Simulation summary

According to GGA-PBEsol, K₂MgPbI₆ [#225] (remark: doubtful) has a hole effective mass (harmonic mean over directions) of 0.838 m0.
At the r2SCAN+rVV10 level, Ga6AlPSb6 [Imm2] (-1% biaxial strain in the (001) plane) shows a hole effective mass (harmonic mean over directions) of 0.186 m0, an energy difference ΔE with respect to the unstrained lattice of 1.709 meV/atom and a direction-averaged in-plane stress σip (positive for tension) of -1.024 GPa.
At the GGA-PBEsol level, Sr₅N₂Se₂ [#12] (at 6 GPa) shows a hole effective mass (harmonic mean over directions) of 0.871 m0.
According to HLE17, Cs₂GeI₄ [#139] has a hole effective mass (harmonic mean over directions) of 0.197 m0.
At the HSE06+D3 level, C₂₂H₁₂S₄ [#2] (remark: doubtful) shows a hole effective mass (harmonic mean over directions) of 3.846 m0.
According to r²SCAN, tetragonal SrHfO3 [I4/mcm] (-0.75% uniaxial strain along [110]) (remark: doubtful) has a hole effective mass (harmonic mean over directions) of 2.225 m0.
At the r²SCAN level, Ba2AgSbO6 [I4/m] (-1.2% uniaxial strain along [001]) (remark: doubtful: two programs disagree under PBEsol) shows a hole effective mass (harmonic mean over directions) of 1.803 m0.
According to r2SCAN-L, La6O6SeS2 [P-31m] has a hole effective mass (harmonic mean over directions) of 1.444 m0.
According to GGA-PBEsol, LaY₂O₄I [#123] (remark: doubtful) has a hole effective mass (harmonic mean over directions) of 1.471 m0.
At the GGA-PBEsol level, Sr₄P₂ClI [#166] shows a hole effective mass (harmonic mean over directions) of 0.688 m0.
According to rVV10, C₂H₆Cl₅TaTe [#36] (at 3 GPa) has a hole effective mass (harmonic mean over directions) of 1.225 m0.
At the BLYP level, ScO₂ (scandium dioxide) [#12] ((001) in-plane biaxial strain of +2.4%) shows a hole effective mass (harmonic mean over directions) of 1.624 m0.
According to rVV10, C₁₀H₁₀F₄N₂Zn [#14] has a hole effective mass (harmonic mean over directions) of 4.022 m0.
According to GGA-PBEsol, KAgO₂ [#47] ((001) in-plane biaxial strain of -3%) (remark: doubtful) has a hole effective mass (harmonic mean over directions) of 1.614 m0.
According to r2SCAN+D3(BJ), delta-gallium(II) selenide [#186] (+3% shear deformation between [11̄00] and [112̄0]) has a hole effective mass (harmonic mean over directions) of 0.308 m0, an energy difference ΔE with respect to the unstrained lattice of 2.690 meV/atom and a shear stress component of 1.161 GPa. Experiment gives GaSe (P63mc) a hole mass of 1.33 m_e (film, 2 layers, in the basal plane, room-temperature ARPES).
According to r2SCAN+D4, C₆H₈B₂O₄ [#2] (under biaxial strain of +2.4% in the (010) plane, other dimensions fixed) (remark: doubtful) has a hole effective mass (harmonic mean over directions) of 1.875 m0.
At the r²SCAN level, HfZrPtS6 [P3m1] shows a hole effective mass (harmonic mean over directions) of 0.983 m0.
According to HSE06+D3(BJ), C₁₄H₁₂O₈S₄ [#2] (uniaxial strain ∥ [100]: +3.6%, transverse dimensions constant) (remark: doubtful) has a hole effective mass (harmonic mean over directions) of 2.279 m0.
At the GGA-PBEsol level, Rb2NiH4 [I4/mmm] (remark: doubtful) shows a hole effective mass (harmonic mean over directions) of 8.963 m0.
At the vdW-DF2 level, AgInSe₂ (silver indium diselenide) [#84] (-1% [100] uniaxial strain) shows a hole effective mass (harmonic mean over directions) of 1.242 m0.
According to TM, gamma-MgH2 [Pbcn] has a hole effective mass (harmonic mean over directions) of 1.195 m0.
At the r²SCAN level, LuGaB2O6 [R-3] (-3% biaxial strain in the (0001) plane) shows a hole effective mass (harmonic mean over directions) of 1.685 m0, an energy difference ΔE with respect to the unstrained lattice of 23.70 meV/atom and a direction-averaged in-plane stress σip (positive for tension) of -12.58 GPa.
At the r²SCAN level, Ba2Sr4N3H3 [C2/m] (+0.5% biaxial strain in the (010) plane) (remark: doubtful) shows a hole effective mass (harmonic mean over directions) of 1.975 m0.
At the GGA-PBEsol level, Ga2AlP3 [Cm] (+2% biaxial strain in the (010) plane) shows a hole effective mass (harmonic mean over directions) of 0.284 m0, an energy difference ΔE with respect to the unstrained lattice of 8.749 meV/atom and a direction-averaged in-plane stress σip (positive for tension) of 3.503 GPa.
According to LDA, HfSnPt₂Se₈ [#10] (remark: doubtful: the gap is so narrow that the bands may be inverted) has a hole effective mass (harmonic mean over directions) of 0.425 m0.
According to EV93, Pb3In4O9 [R32] (on the lattice of Ba3In4O9) has a hole effective mass (harmonic mean over directions) of 1.845 m0.
According to BEEF-vdW, Hg₃Zn₅S₇Se [#156] has a hole effective mass (harmonic mean over directions) of 0.357 m0.
At the r²SCAN level, Ca3La3As2PS3 [Cm] shows a hole effective mass (harmonic mean over directions) of 0.675 m0.
According to GGA-PBEsol, MgLa₂ZrO₆ [#148] has a hole effective mass (harmonic mean over directions) of 1.108 m0 and a median photon energy hν for optical transitions of 8.073 eV.
At the r²SCAN level, SrLa2RuO6 [R-3] (remark: doubtful) shows a hole effective mass (harmonic mean over directions) of 7.107 m0.
At the LDA level, ZrS₂O₈ [#12] (remark: doubtful: it relaxed to a cell whose proportions differ from the given one's by over 8%) shows a hole effective mass (harmonic mean over directions) of 4.978 m0.
According to r²SCAN, Cs2H4AsPO8 [C2] (remark: doubtful) has a hole effective mass (harmonic mean over directions) of 5.770 m0.